Within BLYP, tetragonal Cs2RuCl2Br4 [I4/mmm] is found to have an electronic DOS in a window of about ±0.2 eV centered on the Fermi energy of 0.736 states/eV per atom, a spin polarization near EF of -99.97 % and a max. atomic spin moment ms of 1.357 μB. tetragonal Mg2Pt9Au [P4/mmm] was studied in rev-vdW-DF2, where its volume per atom equals 15 Å³ per atom. Within LDA, orthorhombic Na3BiSe4 [Cmmm] is found to have a theoretical Eg of 0.0 eV. triclinic C10H16N2O2 [P-1] (P = 1.5 GPa) was studied in r²SCAN+D3(BJ), where its lattice parameter a equals 5.225 Å, its lattice constant b equals 6.625 Å, its cell parameter along the c axis equals 6.867 Å, its theoretical density equals 1.487 g/cm^3, its mean nearest-neighbour distance equals 1.088 Å and its min. C–1NN distance equals 1.080 Å. In experiments on C10H16N2O2 (P-1), a = 5.706, b = 6.76, c = 7.077 Å (single crystal, 150 K, single-crystal X-ray diffraction, on the paper's own axes). Within N12-SX, orthorhombic Cd4Zn4Se7Te [Pmm2] (+1.5% shear deformation between [001] and [100]) is found to have a theoretical Eg of 1.6 eV. Within RS-DDH+SOC, orthorhombic BaSr2O3 [Immm] (Immm-ordered) is found to have a theoretical Eg of 4.8 eV. Within TM, orthorhombic ordered SrSn0.75Si0.25 [Pmm2] (under uniaxial strain of +1.5% in the [001] direction) is found to have a theoretical Eg of 0.0 eV. Within HSE, rhombohedral KBiSTe [R3m] (remark: doubtful) is found to have an orientationally averaged effective hole mass (harmonic average) of 1.271 m_0. Within r²SCAN, orthorhombic Na2TlInBr4 [Imma] (remark: doubtful: it includes the strain energy of another functional's geometry) is found to have a ΔHf of -1.4 eV/atom. Within r²SCAN+D3(BJ), monoclinic HfZr2PtSe8 [C2/m] is found to have an orientationally averaged effective hole mass (harmonic average) of 0.321 m_0 and a total energy with respect to the P2/m-ordered phase of 33.36 meV atom⁻¹. Within LDA, orthorhombic CTe2 (carbon ditelluride) [Pnma] (remark: doubtful: it includes the strain energy of another functional's geometry) is found to have a ΔHf of 1.3 eV/atom. Within r²SCAN+SOC, HfZrMo2Si2 [Pmn21] is found to have an electronic DOS in a window of about ±0.4 eV centered on the Fermi energy of 0.421 states/eV per atom. orthorhombic Nb15V [Cmmm] (+2.25% shear deformation between [001] and [100]) was studied in GGA-PBEsol, where its electronic DOS in a window of about ±0.4 eV centered on the Fermi energy equals 1.397 states/eV per atom and its τ equals 0.473 GPa. Within PET-OMAD-S (machine-learned potential), orthorhombic CdTiO3 (cadmium titanate) [Pnma] (under uniaxial strain of -0.8% in the [001] direction) is found to have an energy relative to the unstrained structure of 0.488 meV atom⁻¹ and a uniaxial stress (+ tensile, − compressive) of -1.804 GPa. Within HSE06+D3(BJ), trigonal WMoSSe2Te [P3m1] (biaxially strained by -2% in the (0001) plane) is found to have a theoretical Eg of 0.0 eV. orthorhombic PbCa3S4 [Cmmm] was studied in r²SCAN, where its ΔHf equals -2.0 eV/atom.